First-principles data

Within PBEsol, HfTi$_2$C$_4$ in No. 71 (remark: without LO-TO splitting) is found to have a highest-frequency Γ mode without LO–TO splitting of 783 cm-1. Within PBEsol, KSmSe$_2$ in No. 166 is found to have a near-Fermi-level density of states (DOS, window half-width ≈ 0.2 eV) of 2.280 states/eV per atom, an avg. Fermi velocity v$_F$ of 0.515 10⁵ m/s, a spin polarisation near the Fermi level of 99.98 % and a maximum local spin moment of 5.206 μ_B. Within HSE06, Al$_4$BAs$_5$ in No. 119 is found to have a formation energy from the elements of -0.4 eV/atom. Within MACE-MPA-0 (machine-learned potential), Nb$_2$Cu$_3$Ni in No. 194 is found to have an incompressibility of 172 GPa. Sr2Ca2SiGe in Imma was studied in r2SCAN, where its m$_e$* equals 0.38 m_e. Within r2SCAN+rVV10, ordered Ge$_{1.5}$Sn$_{0.5}$C$_3$ in No. 160 is found to have a density of 5.834 g/cm³, an average nearest-neighbor distance of 1.802 angstrom, a lattice parameter a of 2.916 angstrom, a unit-cell edge length c of 47.37 angstrom and an average distance from the Sn site to the atoms in its nearest-neighbour shell of 2.319 angstrom. Al$_3$B$_3$As$_4$Sb$_2$ in No. 156 was studied in r2SCAN, where its formation energy from the elements equals 0.0 eV/atom. CsLiZrF$_6$ in No. 149 (+1.5% biaxial strain in the (0001) plane) was studied in HSE06, where its lattice parameter a equals 5.588 angstrom, its unit-cell edge length c equals 6.437 angstrom, its density equals 3.292 g/cm³, its average nearest-neighbor distance equals 2.139 angstrom, its minimum first-shell coordination distance d$_{min}$ of Li equals 2.101 angstrom and its maximum first-shell Li–neighbour separation r$_{max}$ equals 2.101 angstrom. Zn$_3$In$_2$Se$_6$ in No. 146 (+0.75% uniaxial strain along [11-20]) was studied in HSE12, where its computed E$_g$^dir equals 2.208 eV. GaAs$_5$ in No. 9 (at 2 GPa) was studied in HSE12s, where its computed VBM–CBM gap equals 0.0 eV. Sr$_6$CTeCl$_6$ in No. 123 was studied in MS-B86bl, where its formation energy from the elements equals -1.7 eV/atom. Within HSE06, Au3Cu2 in R-3m is found to have a formation energy from the elements of 0.0 eV/atom. Within PET-MAD-S 1.6 (machine-learned potential), Sn$_3$Mg$_2$Se$_2$Te$_3$ in No. 71 (+1.5% biaxial strain in the (001) plane) is found to have a cell volume per atom of 29 A^3/atom. Within r2SCAN, K$_2$LiScBr$_6$ in No. 87 (+1.5% biaxial strain in the (001) plane) is found to have a computed VBM–CBM gap of 3.5 eV. Within PBEsol, Sc$_3$As$_2$Se in No. 164 is found to have a formation energy from the elements of -1.5 eV/atom. C$_7$H$_5$Br$_2$NO$_2$ in No. 2 was studied in r2SCAN+D3(BJ), where its lattice parameter a equals 4.286 angstrom, its b equals 8.678 angstrom, its unit-cell edge length c equals 11.72 angstrom, its density equals 2.392 g/cm³, its average nearest-neighbor distance equals 1.238 angstrom and its minimum first-shell coordination distance d$_{min}$ of Br equals 1.892 angstrom. Measurements on it find a = 4.259, b = 8.674, c = 12.083 Å (single crystal, 293 K, single-crystal X-ray diffraction, on the paper's own axes).